Ga2Al5As4Bi3 (space group R3m) / PET-OMAD-S (machine-learned potential) (remark: without LO-TO splitting) / top zone-centre optical mode 352 cm⁻¹
H3GaNF3 (space group Aem2) / r2SCAN / mean atomic volume 8.9 Å3/atom [measured: volume 9.14 Å³/atom (diffraction)]
Na3 Te4 V1 (space group R3m, No. 160), at 1.5 GPa / r2SCAN / calculated E_g^dir 0.255 eV
C2 Hf3 Nb1 Si2 (space group P-3m1, No. 164), P-3m1 order with 0% unlike pairs / WC / average DOS within approximately ±0.4 eV of the Fermi level 0.359 states/eV per atom
Ti1 W1 (space group P42/mmc, No. 131) / LDA / calculated bandgap energy 0.00 eV
Bi1 Cr2 Te6 (space group P-31m, No. 162) / r2SCAN+rVV10 / ΔH_f -0.25 eV per atom
Ba2 Fe2 H2 O1 Se2 (space group I4/mmm, No. 139) / r2SCAN / ΔH_f -1.12 eV per atom
Hf1 Te6 V1 Zr1 (space group Cm, No. 8), no spin / r2SCAN+D3(BJ) / calculated bandgap energy 0.00 eV
Os2 Sn1 Zr1 (space group Fm-3m, No. 225) / PBEsol / K_0 237 GPa
Hg2Y3 (space group P4/mmm), at 6 GPa / r2SCAN / mean atomic volume 25.0 Å3/atom
B1 Ga1 V4 (space group P4/mcc, No. 124) / PET-OMAD-S (machine-learned potential) / ΔH_f -0.36 eV per atom
Co3 O8 P1 (space group R-3m, No. 166), at 20 GPa / HSE06 / net magnetic moment μ 0.17 μB/atom